Simulation summary

crystal; symmetry; theory; result; observed
MnGe3Te4; P3m1; HSE06; calculated lowest direct bandgap 0.58 eV; -
cubic perovskite barium thorium oxide; -; HSE06; "calculated lowest direct bandgap 4.62 eV; density 7.29 g/cm3; ΔE vs. competing phases 111 meV per atom"; density 7.63 g/cm³ (cubic perovskite, theoretical density)
cubic ordered Mg0.5Zn0.5O; F-43m; HSE06; calculated lowest direct bandgap 3.50 eV; Mg0.5Zn0.5O (alloy, P63mc): band gap 4.5 eV (film)
orthorhombic Rb2Zn3Te4 (rubidium zinc telluride); C222; HSE06; "calculated lowest direct bandgap 2.17 eV; density 4.87 g/cm3; ΔE vs. competing phases 28 meV per atom"; -
KNa2B3O6; P21/c; HSE06; calculated lowest direct bandgap 6.12 eV; -
RuAsTe; P21/c; HSE06; calculated lowest direct bandgap 1.85 eV; -
gamma-SnF2; P41212; HSE06; calculated lowest direct bandgap 4.86 eV; -
monoclinic Li10Zr6S17 (lithium zirconium sulfide); C2/m; HSE06; calculated lowest direct bandgap 1.94 eV; -